Computed values

Q: What does r²SCAN give for W6AlGe (Pmma)?
A: The formation energy from the elements is -0.01 eV/atom.

Q: What does HSE06+MBD-FI (on r2SCAN+D4's structures) give for Ta₅O₁₁Cl₂ (Amm2) (scheme: MBD-FI, parts: layers)?
A: The HSE06 exfoliation energy per unit area with many-body dispersion (MBD-FI) is 8.5 meV/Å².

Q: What does r2SCAN+rVV10 give for the (12-30) surface plane of Pd₉Hf₃K₂As₃P₄ (P-6)?
A: The surface formation energy is 1.17 J/m2.

Q: What does r2SCAN+U give for Ti₁₁PdO₂₄ (C222)?
A: The theoretical density is 4.08 g/cm3 and the E_compound − E_competing phases is 30 meV per atom.

Task: estimate the r2SCAN+U result for Mo₇P₆O₂₄ (P-1).
Answer: theoretical density 4.49 g/cm3 and E_compound − E_competing phases 65 meV per atom

Task: estimate the r²SCAN result for purple plague (Al₂Au) (non-spin-polarized).
Answer: cell volume per atom 18.1 Å3/atom
In experiments on Al2Au (Fm-3m), the volume is 18.00 Å³/atom (diffraction).

Task: estimate the r²SCAN result for SnRb₂O₂ (P2₁2₁2₁).
Answer: formation energy from the elements -1.52 eV/atom

Q: What does r²SCAN give for Hf₂ON₂ (P1)?
A: The theoretical density is 10.49 g/cm3, the E_compound − E_competing phases is -3 meV per atom and the cohesion energy is 7.50 eV/atom.

Q: What does r2SCAN+rVV10 give for the (100) surface plane of In₂₃MnAs₇TeSe₂₄ (Cm) (remark: may be polar)?
A: The surface formation energy is 0.59 J/m2.

Q: What does GGA-PBEsol give for Al₃NiHf₂ (R-3m)?
A: The formation energy from the elements is -0.54 eV/atom.

Task: estimate the HSE result for SrSiP₂ (P4₁2₁2).
Answer: calculated electronic band gap 1.67 eV

Q: What does r2SCAN+rVV10 give for Na2Sr7O8 (R-3m)?
A: The theoretical density is 4.68 g/cm3, the E_compound − E_competing phases is 91 meV per atom and the cohesion energy is 4.93 eV/atom.

Task: estimate the r2SCAN+rVV10 result for LiCa2InAs2Te (C2/m).
Answer: cell volume per atom 25.3 Å3/atom

Q: What does r²SCAN give for the (0001) surface plane of Th₂CsTe₃ (P6₃/mmc)?
A: The WF is 1.53 eV.

Q: What does GGA-PBEsol give for the (331) surface plane of Zr₂Y₂O₇ pyrochlore?
A: The surface formation energy is 1.07 J/m2.

Task: estimate the r2SCAN+rVV10 result for Zn₃BaSe₄ (P3₁21).
Answer: net magnetization 0.00 μB/atom